First-principles data

At the HSE06 hybrid DFT level, BeTe (P42/mnm) (at 1 GPa) shows a mean atomic volume of 23.0 Å³/atom.
According to r2SCAN meta-GGA, In2NP (P3m1) (remark: without LO-TO splitting) has a maximum zone-center phonon frequency (no LO-TO splitting) of 540 1/cm.
At the r2SCAN meta-GGA level, GeO2 (C2/c) shows an ω_max(Γ) of the simulation cell of 1081 1/cm.
According to HSE06 hybrid DFT, Br6HgLaRb (P312) (at 1 GPa) has a cell length a of 7.430 Å, a unit-cell parameter c of 7.128 Å, a ρ of 4.407 g/cm^3, a mean nearest-neighbour distance of 2.892 Å and a mean distance between the rubidium site and the 6 closest atoms of 3.374 Å.
According to HSEsol, C2HfNb (R-3m) (+3% biaxial strain in the (11-20) plane, other dimensions held) has a ⟨v_F⟩ of 7.094 10⁵ m/s.
According to r2SCAN meta-GGA, Ti4CO (P2/m) has a lowest zone-centre optic mode frequency (negative when imaginary) of 171.9 1/cm.
At the PET-OMAD-S (machine-learned potential) level, ordered Cs0.5Na0.5AgSe (P-3m1) (remark: without LO-TO splitting) shows a maximum zone-center phonon frequency (no LO-TO splitting) of 170 1/cm.
At the B3PW91 level, ordered In0.5Ga0.5N (P-4m2) (at 10 GPa) shows a calculated band gap E_g of 1.97 eV. As measured, In0.5Ga0.5N (alloy, wurtzite, P63mc) has a band gap of 1.75 eV (film, 295 K, optical absorption).